Computed values

| Formula | Space group | System | Theory | Theoretical bandgap [eV] | lab value |
|---|---|---|---|---|---|
| ScLiO2 | P63/mmc | - | DFT-r2SCAN | 4.3 | - |
| BN4SbSi | R3 | - | DD-RSH-CAM | 5.0 | - |
| Al2LuPt2 | P4/nmm | - | DFT-PBEsol | 0.0 | - |
| thallium indium selenide | I4/mcm | at the lattice parameters of TlInTe2 | HSE06@PBE | 1.6 | unstrained TlInSe2 (TlSe type, I4/mcm): smallest direct gap 1.36 eV (single crystal, forbidden direct transition fit, optical absorption) |
| BeKP | P63/mmc | - | DFT (LDA) | 0.9 | - |
| C18H14O2S2 | P-1 | pressurized to 4 GPa | HISS | 1.1 | - |
| C6H6S6 | P21/c | uniaxially strained by +0.8% along [010] | r2SCANh | 3.4 | - |
| Ge3Sb2Se3Te3 | R3m | - | DFT-HSE06 | 0.0 | - |
| As2SSe2 | R-3m | pressurized to 2 GPa | DFT (LDA) | 0.0 | As2SSe2 (amorphous) at ambient pressure: optical gap 1.62 eV (298 K, photon energy where absorption coefficient is about 8 cm-1, optical transmission) |
| Mg4SrY3 | P4/mmm | - | PBEsol+SOC | 0.0 | - |
| B2Cr2Ni | Immm | - | DFT (LDA) | 0.0 | - |
| AlAs2In4N3 | Cm | uniaxially strained by -2% along [010] | DFT-HSE06 | 0.0 | - |
| LaCdGa2Al4 | P4/mmm | - | DFT-HSE06 | 0.0 | - |
| AgCuBrI | P3m1 | - | TM | 0.8 | - |
| ZnInGaSe3Te | P1 | +2.4% uniaxial strain along [100], other dimensions held | revM06 | 3.4 | - |
| AlGa3O6 | R3 | +1% isotropic strain within the (0001) plane | HSE06@PBE | 4.9 | Al0.5Ga1.5O3 (alloy, monoclinic beta, C2/m): band gap 5.15 eV (film, XPS energy loss onset) |